At the r2SCAN level, half-Heusler TaCoSn (space group F-43m) shows a volume of 17 Å³/atom. At the r2SCAN+rVV10 level, TmCoCl (space group P-3m1, trigonal) shows a volume of 21 Å³/atom. According to HSE06, Bi2Pt2O7 (space group Fd-3m) has a volume of 13 Å³/atom. In experiments on Bi2Pt2O7 (Fd-3m), the volume is 12.68 Å³/atom (diffraction). At the r2SCAN level, YPaO4 (space group I41/amd, tetragonal) shows a volume of 13 Å³/atom.